Simulation summary

| formula | space group | case | experiment | functional | remark | highest phonon wavenumber at q = 0 (without LO–TO splitting) [cm⁻¹] |
|---|---|---|---|---|---|---|
| chalcopyrite CuAlS2 | I-42d | - | highest zone-centre phonon 446 cm⁻¹ (single crystal, 300 K, Raman scattering) | DFT (PBEsol) | without LO-TO splitting | 436 |
| LaAgSb2 | P4/nmm | - | highest zone-centre phonon 151 cm⁻¹ (single crystal, 295 K, Raman) | DFT (PBEsol) | without LO-TO splitting | 160 |
| defect chalcopyrite HgGa2Se4 | I-4 | - | - | PET-OMAD-S (machine-learned potential) | without LO-TO splitting | 250 |
| YGaN2 | P3m1 | - | - | DFT (PBEsol) | without LO-TO splitting | 629 |
| TiCuAl | F-43m | - | - | DFT (PBEsol) | without LO-TO splitting | 315 |
| WAs | I41md | - | - | PET-OMAD-S (machine-learned potential) | without LO-TO splitting | 274 |
| hcp Cd | - | - | - | DFT (r2SCAN) | without LO-TO splitting | 84 |
| PtAl4 | I4/mmm | - | - | DFT (PBEsol) | without LO-TO splitting | 329 |
| α-MoB2 | P6/mmm | at 20 GPa | - | DFT (PBEsol) | without LO-TO splitting | 920 |
| fluorite-type PtGa2 | Fm-3m | +1.12% shear strain between [110] and [001] | - | DFT (PBE) | without LO-TO splitting | 161 |
| half-Heusler ScPdSb | - | - | - | DFT (PBEsol) | without LO-TO splitting | 219 |
| B2 LuZn | Pm-3m | - | - | DFT (PBEsol) | without LO-TO splitting | 144 |
| YP6 | Pm-3m | - | - | PET-OMat-S (machine-learned potential) | without LO-TO splitting | 543 |
| TiWN2 | P-6m2 | - | - | PET-OMAD-S (machine-learned potential) | without LO-TO splitting | 624 |
| LiGa3 | Pm-3m | - | - | DFT (PBEsol) | without LO-TO splitting | 318 |
| Al2AsSb | P-4m2 | -1% biaxial strain in the (001) plane | - | PBEsol+SOC | without LO-TO splitting | 361 |